Computed values

Cu2MnSiSe4 (I-42m) by HSE06 hybrid DFT → total magnetic moment per atom 0.62 μB per atom
orthorhombic PdBaGe₃ (No. 42) by HSE06 hybrid DFT → density of electronic states g(E) within roughly 0.4 eV on either side of the Fermi level 0.296 states/eV per atom
hexagonal MoYC₂ (No. 194) by PET-MAD-S 1.6 (machine-learned potential) → volume per atom 12.5 Å3/atom
Ga5P4Sb (R3m), at 6 GPa by r2SCAN meta-GGA → a 3.860 Å, c lattice constant 47.48 Å, volumetric mass density 4.831 g/cm^3, average nearest-neighbor distance 2.332 Å, shortest P–neighbor distance in the first coordination shell 2.292 Å, maximum first-shell bond length around phosphorus 2.345 Å
Ba2RuN2 (I4/mmm) by DFT-LDA (remark: doubtful: it includes the strain energy of another functional's geometry) → formation energy -0.54 eV/atom
monoclinic ZnMg₃O₄ (No. 12), +1.6% biaxial strain in the (010) plane, other dimensions held by r2SCAN meta-GGA → calculated bandgap 3.86 eV
monoclinic BiO₂ (bismuth tetroxide) (No. 15), -2.4% uniaxial strain along [100], other dimensions held by DFT (PBEsol) → energy relative to the unstrained structure 5.048 meV per atom, σ (uniaxial, tension positive) -4.947 GPa
tetragonal Na₂K₂SeTe (No. 99) by PET-OMat-S (machine-learned potential) → formation energy -1.05 eV/atom
orthorhombic Ca₃SeTe₂ (No. 71) by DFT (PBEsol) (remark: doubtful) → electron band mass 0.36 m₀
orthorhombic Al₂ZrZn₃Ir₆ (No. 71), +1.5% biaxial strain in the (100) plane, other dimensions held by DFT (PBEsol) → lowest zone-centre optic mode frequency (negative when imaginary) 81.85 cm^-1
CaMn2Bi2 (I4/mmm), at 0.5 GPa by DFT (PBEsol) → lowest zone-centre optic mode frequency (negative when imaginary) 39.91 cm^-1
triclinic BiInK₂I₅Br (No. 1) by DFT (PBEsol) → hole conductivity effective mass (directional harmonic mean) 0.206 m₀, isotropic shear modulus μ (Hill approximation) 4.21 GPa, Young's modulus (Voigt–Reuss–Hill average) 11.46 GPa, highest zone-center phonon frequency of the computed cell 118.0 cm^-1, E_mix (ref. K₂InBiBr₆ and K₂InBiI₆, both R3) 1.381 meV per atom, ν_H 0.361
orthorhombic VW₃ (No. 63), on the lattice of Nb3V by r2SCAN meta-GGA → electron-phonon coupling constant λ 0.201, electronic mean free path at T = 300 K 17.86 nm
monoclinic Cd₃PbS₄ (No. 8) by HSE06 hybrid DFT → lowest zone-centre optic mode frequency (negative when imaginary) 30.84 cm^-1
MgCO3 (P321), +2% uniaxial strain along [0001], other dimensions held by GW (G0W0 from r²SCAN) → calculated min. direct gap 8.617 eV
tetragonal InZnScLu (No. 139), -1.5% biaxial strain in the (110) plane by PET-MAD-S 1.6 (machine-learned potential) → energy relative to the unstrained structure 2.701 meV per atom, average in-plane stress (σ_xx + σ_yy)/2 (tensile > 0) -1.306 GPa
tetragonal Ca₂KCsAs₂ (No. 99) by HSE06 hybrid DFT → calculated bandgap 1.87 eV
orthorhombic Al₂NiAu₂Zr₃Mg (No. 38) by PET-OMat-S (machine-learned potential) → isotropic shear modulus μ (Hill approximation) 41.31 GPa, Young's modulus (Voigt–Reuss–Hill average) 110.8 GPa, ν_H 0.341, polycrystalline longitudinal elastic wave velocity v_l 4.598 km/s, v_t (polycrystal) 2.259 km/s, Debye characteristic temperature from elastic data 286.4 K
cubic MoAs₂ (molybdenum diarsenide) (No. 227) by rev-vdW-DF2 → volume per atom 53.8 Å3/atom [expt.: MoAs2 (C2): volume 16.77 Å³/atom (diffraction)]
CuLuSe2 (P3m1), on the lattice of CuGaSe2 by r2SCAN meta-GGA → average nearest-neighbor distance 2.463 Å, average distance from the Lu site to its 4 nearest neighbors 2.599 Å
L12 Pd3Sn (Pm-3m), +3% biaxial strain in the (110) plane by HSE06 hybrid DFT → energy relative to the unstrained structure 22.63 meV per atom, average in-plane stress (σ_xx + σ_yy)/2 (tensile > 0) 6.918 GPa
monoclinic Bi₂Ni (No. 12), +0.8% uniaxial strain along [001] by PBEsol+DMFT → largest screened d-shell local moment in the paramagnetic phase 0.037 μ_B, largest instantaneous d-shell magnetic moment 0.961 μ_B, quasiparticle mass enhancement factor m*/m_b 1.150
monoclinic Al₃GaN₃As (No. 6) by DFT (PBEsol) → density of electronic states g(E) within roughly 0.2 eV on either side of the Fermi level 0.074 states/eV per atom
orthorhombic Hg₄SSe₃ (No. 47) by vdW-DF3-opt2 (remark: doubtful: it includes the strain energy of another functional's geometry) → formation energy -0.07 eV/atom